DFT results

[DFT-PBEsol] Al₈BC₅ (#166): unit cell dimension a = 3.366 Å, unit-cell edge length c = 50.57 Å
[DFT-PBEsol] SnSiO4 (Cmmm): average volume per atom = 10 Å³/atom
[DFT-PBEsol] CN₂NbZr₂ (#44), (010)-oriented surface, 6.8 Å thick layer: calculated energy band gap = 0.0 eV
[DFT-PBEsol] AgI (Fm-3m), (110) surface, 10.6 Å film: calculated min. direct gap = 0.586 eV; vs experiment: bulk AgI (P63mc): band gap = 2.8 eV
[DFT (LDA)] intermetallic La₂CoIn₈ (#123), substitutional Pb impurity at the In site (Pb_In) (site 3 of 3), dopant: Pb, 6.25%: density of states within about 0.4 eV of the Fermi energy = 0.478 states/eV per atom
[HSEsol] Al2CS (R3m), (11-20) surface, 3.5 Å film: CBM depth below vacuum = 2.8 eV
[DFT-PBEsol] Na4SnO4 (P-1), neutral Cu interstitial, 36-atom cell: greatest distance moved by any host atom = 1.260 Å
[DFT-PBE] manganese iron cobalt silicide (MnFe₂Co₆Si₃) (#139), neutral Co vacancy defect (Vac_Co) (next to 4 Fe and 4 Si), periodic cell with 24 atoms: average outward relaxation of the first-neighbor shell around the defect = -0.083 Å, greatest distance moved by any host atom = 0.124 Å
[DFT (LDA)] mackinawite (FeS) (P4/nmm), sheet, 3 layers (remark: doubtful): density of states within about 0.2 eV of the Fermi energy = 0.548 states/eV per atom
[PET-OMAD-S (machine-learned potential)] titanium niobium carbide (TiNbC₂) (#123), (110)-oriented surface, 8.8 Å thick layer: surface energy = 1.7 J/m^2
[SevenNet-0+D3(BJ) (machine-learned potential)] zinc-blende AlAs, (110)-oriented surface, 6.1 Å thick layer: surface energy = 0.8 J/m^2
[DFT (r2SCAN)] GeMg₂S₈SiZn₂ (#12): E_f = -0.8 eV atom⁻¹
[HSE06@PBE] hafnium oxide (HfO₂) (#61), (001)-oriented surface, 5.0 Å thick layer: VBM depth below vacuum = 8.5 eV
[DFT-PBEsol] CoNi2Fe (P4/mmm): magnetization M = 1.4 μ_B/atom
[DFT (LDA)] titanium tungsten hafnium silicide (TiW₂HfSi₄) (#25): density of states within about 0.4 eV of the Fermi energy = 0.475 states/eV per atom
[DFT-PBE] scandium indium aluminum oxide (ScInAl₂O₆) (#146), substitutional Sn impurity at the Al site (Sn_Al) (site 1 of 2), 1 out of 8 (remark: doubtful): net spin magnetization integrated over the cell = 0.350 μB, largest atomic spin magnetic moment = 0.024 μB